First-principles data

ordered Rb1.5K0.5AgSb (Pm), Sr-for-K substitution, 1/4 substitution | GGA-PBEsol | theoretical largest energy gap near the Fermi level: 1.084 eV | theoretical electronic gap between occupied and empty levels: 0.000 eV
Ba2Zr3O8 (C2/m), neutral O monovacancy (site 1 of 3), 26-atom host supercell | GGA-PBEsol | theoretical largest energy gap near the Fermi level: 2.800 eV | theoretical electronic gap between occupied and empty levels: 0.599 eV
Mg3Pb4S7 (R-3m), neutral Mg monovacancy (site 1 of 2), 42-atom host supercell | r2SCAN+rVV10 | theoretical largest energy gap near the Fermi level: 0.601 eV | theoretical electronic gap between occupied and empty levels: 0.000 eV
Ga3AlB4N8 (Cm), neutral Ga-on-B antisite (site 2 of 3), 32-atom cell | rVV10 | theoretical largest energy gap near the Fermi level: 1.910 eV | theoretical electronic gap between occupied and empty levels: 1.910 eV
BaHgSnS4 (Ama2), Ga-for-Sn substitution, 1/4 substitution | HSE | theoretical largest energy gap near the Fermi level: 2.747 eV | theoretical electronic gap between occupied and empty levels: 0.000 eV [measured: undoped BaHgSnS4 (Ama2): band gap 2.77 eV (powder)]
Ba3HfSn2O9 (P-3m1), Bi substituting for Sn, 25% Bi | HSE (remark: doubtful: the moment doesn't fit the electron count, so bands are partly filled on this k-mesh) | theoretical largest energy gap near the Fermi level: 1.336 eV | theoretical electronic gap between occupied and empty levels: 0.000 eV | net spin magnetization integrated over the cell: 0.777 Bohr magnetons | largest atomic spin magnetic moment: 0.181 Bohr magnetons
Mg3Cd3Zn2O8 (Amm2), neutral Zn-on-Mg antisite (site 3 of 3), 32-atom cell | HSE | theoretical largest energy gap near the Fermi level: 1.887 eV | theoretical electronic gap between occupied and empty levels: 1.887 eV
Pb3SnTe4 (Cmmm), Se substituting for Te (next to 4 Pb and 2 Sn), 1 in 16 | DD-PBE0 (remark: doubtful: the cells may differ in a second way, such as a distortion that only some of them made, so their differences needn't come from the stated change) | theoretical largest energy gap near the Fermi level: 0.575 eV | theoretical electronic gap between occupied and empty levels: 0.575 eV
chalcopyrite ZnSiP2 (I-42d), Sn-for-Si substitution, 25% Sn-doped | r2SCAN+D3(BJ) | theoretical largest energy gap near the Fermi level: 1.534 eV | theoretical electronic gap between occupied and empty levels: 1.534 eV [measured: ZnSiP2 (chalcopyrite, I-42d): band gap 2.1 eV (earlier experiments on single crystals)]
ordered Zr0.75Ti0.25O2 (Cmmm), Sc-for-Zr substitution (site 1 of 2), 1/6 substitution | HSE | theoretical largest energy gap near the Fermi level: 4.106 eV | theoretical electronic gap between occupied and empty levels: 0.000 eV
chalcopyrite AgGaS2 (I-42d), Ru substituting for Ga, 1 in 10 | GW (G0W0 from r2SCAN) (remark: doubtful) | theoretical largest energy gap near the Fermi level: 0.547 eV | theoretical electronic gap between occupied and empty levels: 0.547 eV [measured: undoped AgGaS2 (I-42d): band gap 2.64 eV (300 K, direct, absorption)]
BiSb3Se4Te2 (Cm), S-for-Se substitution (site 2 of 4), 1/12 substitution | HSE06+D3(BJ) | theoretical largest energy gap near the Fermi level: 0.675 eV | theoretical electronic gap between occupied and empty levels: 0.675 eV
Ba3Ga3Si2NbO14 (P321), Ge-for-Si substitution, 1/4 substitution | HSE | theoretical largest energy gap near the Fermi level: 5.173 eV | theoretical electronic gap between occupied and empty levels: 5.173 eV
LiCoPO4 (C2/c) | r²SCAN | theoretical largest energy gap near the Fermi level: 1.344 eV | theoretical electronic gap between occupied and empty levels: 1.344 eV [measured: LiCoPO4 (Pnma): optical gap 4.6 eV (powder, main absorption edge in diffuse reflectance)]
Ca2Zn2P3 (P-1) | HSE | theoretical largest energy gap near the Fermi level: 1.009 eV | theoretical electronic gap between occupied and empty levels: 1.009 eV
InGaNAs (Pmc2_1) | HSE | theoretical largest energy gap near the Fermi level: 0.360 eV | theoretical electronic gap between occupied and empty levels: 0.360 eV
Cu2HgGeS3Se (Cm) | B1WC | theoretical largest energy gap near the Fermi level: 0.965 eV | theoretical electronic gap between occupied and empty levels: 0.965 eV
GeSiN2O (Pc), C-for-N substitution (site 1 of 4), 1/16 substitution | DSH | theoretical largest energy gap near the Fermi level: 3.878 eV | theoretical electronic gap between occupied and empty levels: 3.878 eV | net spin magnetization integrated over the cell: 1 Bohr magnetons | largest atomic spin magnetic moment: 0.492 Bohr magnetons
Cs5CuAs2 (R-3m), Rb substituting for Cs (14-fold site), 1 in 20 | DD-RSH-CAM | theoretical largest energy gap near the Fermi level: 1.629 eV | theoretical electronic gap between occupied and empty levels: 1.629 eV
ordered SnS1.2Se0.8 (P-3m1), neutral S monovacancy (site 2 of 3), 45-atom host supercell | rVV10 | theoretical largest energy gap near the Fermi level: 0.352 eV | theoretical electronic gap between occupied and empty levels: 0.352 eV [measured: undoped SnS1.2Se0.8 (alloy, P-3m1): optical gap 1.71 eV (300 K, piezoreflectance)]
ordered Mg0.125Cd0.125Zn0.75Se (P-4m2) | HSE | theoretical largest energy gap near the Fermi level: 2.361 eV | theoretical electronic gap between occupied and empty levels: 2.361 eV
LaBiO2Te (I4mm), neutral La vacancy, 25-atom cell | DSH (remark: doubtful: the cell, or its vacuum, may be too small for this result) | theoretical largest energy gap near the Fermi level: 0.794 eV | theoretical electronic gap between occupied and empty levels: 0.794 eV | largest atomic spin magnetic moment: 0.317 Bohr magnetons
elpasolite Cs2NaSbCl6, neutral Sb monovacancy, 40-atom host supercell | DD-r2SCANH | theoretical largest energy gap near the Fermi level: 3.056 eV | theoretical electronic gap between occupied and empty levels: 2.217 eV | net spin magnetization integrated over the cell: 1 Bohr magnetons | largest atomic spin magnetic moment: 0.263 Bohr magnetons
BeV2O6 (C2), N substituting for O (site 3 of 3), 4.17% N | HSE | theoretical largest energy gap near the Fermi level: 2.608 eV | theoretical electronic gap between occupied and empty levels: 2.608 eV | net spin magnetization integrated over the cell: 1 Bohr magnetons | largest atomic spin magnetic moment: 0.696 Bohr magnetons
In4Ga2PAs5 (C2), Ti-for-In substitution (next to 3 As and 1 P), 1/12 substitution | r2SCAN+rVV10 | theoretical largest energy gap near the Fermi level: 0.311 eV | theoretical electronic gap between occupied and empty levels: 0.146 eV
spinel CdIn2O4, Bi-for-In substitution, 1/8 substitution | DD-r2SCANH | theoretical largest energy gap near the Fermi level: 2.268 eV | theoretical electronic gap between occupied and empty levels: 2.268 eV
In6P3As2Sb (Pm) | HSE | theoretical largest energy gap near the Fermi level: 0.381 eV | theoretical electronic gap between occupied and empty levels: 0.381 eV
Mg2GeO4 (Fd-3m), Cd-for-Ge substitution, 1/8 substitution | HSE | theoretical largest energy gap near the Fermi level: 3.976 eV | theoretical electronic gap between occupied and empty levels: 0.750 eV | net spin magnetization integrated over the cell: 2 Bohr magnetons | largest atomic spin magnetic moment: 0.338 Bohr magnetons [measured: Mg2GeO4 (spinel, Fd-3m): optical gap 5.1 eV (film, spectroscopic ellipsometry)]
SrSbAsO6 (P312) | DD-r2SCANH | theoretical largest energy gap near the Fermi level: 6.847 eV | theoretical electronic gap between occupied and empty levels: 6.847 eV
Ag2HgSnS3Te (Cm), neutral Te vacancy, 32-atom cell | HSE | theoretical largest energy gap near the Fermi level: 0.810 eV | theoretical electronic gap between occupied and empty levels: 0.810 eV
Be2Zn2STe3 (P-4m2), neutral Te-on-Be antisite, 32-atom cell | mTASK | theoretical largest energy gap near the Fermi level: 0.760 eV | theoretical electronic gap between occupied and empty levels: 0.760 eV
Ga6AlN7 (Cm), neutral Ga monovacancy (site 3 of 6), 28-atom host supercell | v2-sregTM | theoretical largest energy gap near the Fermi level: 0.872 eV | theoretical electronic gap between occupied and empty levels: 0.126 eV